First-principles data

With PBE, we obtain for HfTaNb2N4 (space group P-6m2, #187) (ordered, space group P-6m2, 20% unlike pairs) a density of 11.38 g/cm³, a mean distance to the nearest neighbour of 2.217 Å, a lattice constant a of 3.015 Å and a lattice constant c of 22.30 Å.

With PBE, we obtain for ZrNbCu2 (space group Pmma, #51) a density of 7.880 g/cm³, a mean distance to the nearest neighbour of 2.609 Å, a lattice constant a of 4.071 Å, a lattice constant b of 3.038 Å, a lattice constant c of 10.61 Å and a mean distance from the Nb site to its 13 nearest neighbours of 2.929 Å.

Calculations on FeCoSi4 (space group P4/mmm, #123) with PBE yield a density of 4.860 g/cm³ and a mean distance to the nearest neighbour of 2.326 Å.

With PBE, we obtain for NiW2 (space group Fm-3m, #225) a density of 14.70 g/cm³, a mean distance to the nearest neighbour of 2.501 Å, a lattice constant a of 5.776 Å and a mean distance from the W site to its 4 nearest neighbours of 2.501 Å.

Calculations on ordered Ga0.5Al0.5 (space group R-3m, #166) with PBE yield a density of 4.610 g/cm³, a mean distance to the nearest neighbour of 2.882 Å, a lattice constant a of 2.938 Å, a lattice constant c of 13.98 Å and a mean distance from the Ga site to its 12 nearest neighbours of 2.910 Å.

With PBE, we obtain for Mg4SSe2Te (space group Pm, #6) a density of 3.127 g/cm³, a mean distance to the nearest neighbour of 2.556 Å, a lattice constant a of 6.908 Å, a lattice constant b of 4.282 Å, a lattice constant c of 7.447 Å and a β of the conventional cell of 90.00 °.

With PBEsol, we obtain for CdAl11 (space group Amm2, #38) a density of 3.374 g/cm³, a mean distance to the nearest neighbour of 2.819 Å, a lattice constant a of 9.509 Å, a lattice constant b of 2.859 Å, a lattice constant c of 14.81 Å and a mean distance from the Cd site to its 12 nearest neighbours of 2.921 Å.

Calculations on La2CH (space group R-3m, #166) with PBEsol yield a density of 6.387 g/cm³, a mean distance to the nearest neighbour of 2.632 Å, a lattice constant a of 3.743 Å, a lattice constant c of 18.69 Å and a mean distance from the H site to its 6 nearest neighbours of 2.734 Å.

With PBE+D3(BJ), we obtain for WSTe (space group P-6m2, #187) (ordered, space group P3m1, 30% unlike pairs) a density of 9.261 g/cm³ and a mean distance to the nearest neighbour of 2.572 Å.

With PBEsol, we obtain for Mo6RuNi (space group Pm-3, #200) (-4.5% uniaxial deformation along [001]) a density of 10.69 g/cm³, a mean distance to the nearest neighbour of 2.474 Å, a shortest distance from Mo to its first shell of neighbours of 2.326 Å, a longest distance from Mo to its first shell of neighbours of 3.006 Å and a mean transverse strain of 1.224 %.

Calculations on Pb2Zn2Se2TeS (space group P3m1, #156) with PBEsol yield a density of 6.087 g/cm³, a mean distance to the nearest neighbour of 2.574 Å, a lattice constant a of 4.071 Å, a lattice constant c of 16.40 Å and a mean distance from the Pb site to its 4 nearest neighbours of 2.974 Å.

Calculations on KAs2 (space group Fd-3m) with r2SCAN yield a density of 4.381 g/cm³, a mean distance to the nearest neighbour of 3.105 Å, a lattice constant a of 8.306 Å and a mean distance from the As site to its 6 nearest neighbours of 2.937 Å.

With PBE, we obtain for KBiHf2O6 (space group C2/m, #12) a density of 6.259 g/cm³, a mean distance to the nearest neighbour of 2.102 Å, a lattice constant a of 11.87 Å, a lattice constant b of 5.756 Å, a lattice constant c of 5.934 Å and a β of the conventional cell of 113.4 °.

With PBEsol, we obtain for K2FBr (space group Amm2, #38) (at a pressure of 8 GPa) a density of 3.374 g/cm³, a mean distance to the nearest neighbour of 2.549 Å and a mean distance from the K site to its first shell of neighbours of 2.971 Å.

Experiment gives CoPt (P4/mmm) a = 2.691, c = 3.684 Å (diffraction). Experiment gives CoPt (phase not stated) a density of 15.74 g/cm³ (annealed, partially ordered). Calculations on L10 CoPt (space group P4/mmm) with PBEsol yield a density of 16.33 g/cm³, a mean distance to the nearest neighbour of 2.622 Å, a lattice constant a of 2.657 Å, a lattice constant c of 3.658 Å and a shortest distance from Pt to another atom of 2.622 Å.

With PBEsol, we obtain for MgZn2Se3 (space group P3m1) a density of 4.591 g/cm³, a mean distance to the nearest neighbour of 2.460 Å, a lattice constant a of 4.050 Å, a lattice constant c of 9.981 Å and a mean distance from the Se site to its 4 nearest neighbours of 2.486 Å.

With PBEsol, we obtain for antiperovskite Sc3InN (space group Pm-3m) (-4.5% biaxial strain in the (001) plane) a density of 5.447 g/cm³, a mean distance to the nearest neighbour of 2.314 Å, a shortest distance from In to its first shell of neighbours of 2.982 Å, a longest distance from In to its first shell of neighbours of 3.091 Å and a strain normal to the (001) plane of 2.331 %.

With PBE+D3(BJ), we obtain for InGaBiI (space group P63mc) a density of 6.014 g/cm³, a mean distance to the nearest neighbour of 2.832 Å, a lattice constant a of 5.076 Å, a lattice constant c of 12.88 Å and a mean distance from the I site to its 3 nearest neighbours of 2.931 Å.

Calculations on Hg2AsBr (space group R3m) with PBEsol yield a density of 7.372 g/cm³, a mean distance to the nearest neighbour of 2.641 Å, a lattice constant a of 4.465 Å, a lattice constant c of 21.76 Å and a mean distance from the Br site to its 4 nearest neighbours of 2.991 Å.

With PBE, we obtain for Al4B4Sb5As3 (space group P3m1, #156) a density of 4.683 g/cm³, a mean distance to the nearest neighbour of 2.347 Å, a lattice constant a of 3.905 Å, a lattice constant c of 26.43 Å and a mean distance from the Sb site to its 4 nearest neighbours of 2.468 Å.

With PBEsol, we obtain for ordered Sn0.5Si0.5C (space group P6_3mc, #186) a density of 5.439 g/cm³, a mean distance to the nearest neighbour of 1.951 Å, a lattice constant a of 3.320 Å, a lattice constant c of 10.92 Å and a mean distance from the Sn site to its 4 nearest neighbours of 2.120 Å.

Calculations on AuCoSe2 (space group R3m) with PBE yield a density of 7.958 g/cm³, a mean distance to the nearest neighbour of 2.315 Å, a lattice constant a of 3.942 Å, a lattice constant c of 19.25 Å and a mean distance from the Co site to its 4 nearest neighbours of 2.291 Å.

Calculations on Mg3ZnS2Se2 (space group P3m1, #156) with PBEsol yield a density of 3.200 g/cm³, a mean distance to the nearest neighbour of 2.451 Å, a lattice constant a of 4.039 Å, a lattice constant c of 13.23 Å and a mean distance from the Mg site to its 4 nearest neighbours of 2.496 Å.

With PBE, we obtain for GeSi9 (space group R3m) a density of 2.605 g/cm³, a mean distance to the nearest neighbour of 2.371 Å, a lattice constant a of 3.886 Å, a lattice constant c of 47.58 Å and a mean distance from the Ge site to its 4 nearest neighbours of 2.402 Å.

Experiment gives NiSe (γ, millerite type, R3m) a density of 7.114 g/cm³ (powder, X-ray). Calculations on NiSe (space group P4_2/mmc, #131) with r2SCAN yield a density of 6.172 g/cm³, a mean distance to the nearest neighbour of 2.314 Å, a lattice constant a of 3.494 Å, a lattice constant c of 6.068 Å and a mean distance from the Ni site to its 4 nearest neighbours of 2.314 Å.

With PBEsol, we obtain for W4Nb3 (space group C2/m, #12) a density of 14.74 g/cm³, a mean distance to the nearest neighbour of 2.756 Å, a lattice constant a of 9.618 Å, a lattice constant b of 4.511 Å, a lattice constant c of 5.294 Å and a β of the conventional cell of 95.77 °.

Measurements on Ti2Cd (I4/mmm) find a = 2.865, c = 13.42 Å (diffraction). With PBE, we obtain for Ti2Cd (space group I4/mmm, #139) a density of 6.246 g/cm³, a mean distance to the nearest neighbour of 2.831 Å, a lattice constant a of 2.862 Å, a lattice constant c of 13.52 Å and a mean distance from the Ti site to its 12 nearest neighbours of 2.939 Å.

Calculations on PtCo5Si3 (space group Amm2, #38) with PBEsol yield a density of 9.142 g/cm³, a mean distance to the nearest neighbour of 2.247 Å, a lattice constant a of 3.443 Å, a lattice constant b of 9.941 Å, a lattice constant c of 6.094 Å and a mean distance from the Co site to its first shell of neighbours of 2.519 Å.

Calculations on WTa2 (space group I4/mmm, #139) with PBEsol yield a density of 17.84 g/cm³, a mean distance to the nearest neighbour of 2.771 Å, a lattice constant a of 3.225 Å, a lattice constant c of 9.771 Å and a mean distance from the Ta site to its 8 nearest neighbours of 2.819 Å.

As measured, VCoSi (Pnma) has a = 5.954, b = 3.596, c = 6.856 Å (293 K, diffraction, on the paper's own axes). Calculations on VCoSi (space group Pnma, #62) with PBE yield a density of 6.344 g/cm³, a mean distance to the nearest neighbour of 2.334 Å, a lattice constant a of 5.959 Å, a lattice constant b of 3.551 Å, a lattice constant c of 6.826 Å and a mean distance from the V site to its 16 nearest neighbours of 2.803 Å.

Calculations on SrCaZr2O6 (space group P4mm, #99) with r2SCAN yield a density of 4.718 g/cm³, a mean distance to the nearest neighbour of 2.134 Å, a lattice constant a of 4.100 Å, a lattice constant c of 8.504 Å and a mean distance from the Zr site to its 6 nearest neighbours of 2.089 Å.

With PBE, we obtain for WAs (space group P63mc) a density of 12.24 g/cm³, a mean distance to the nearest neighbour of 2.553 Å, a lattice constant a of 3.028 Å, a lattice constant c of 8.841 Å and a mean distance from the As site to its 4 nearest neighbours of 2.555 Å.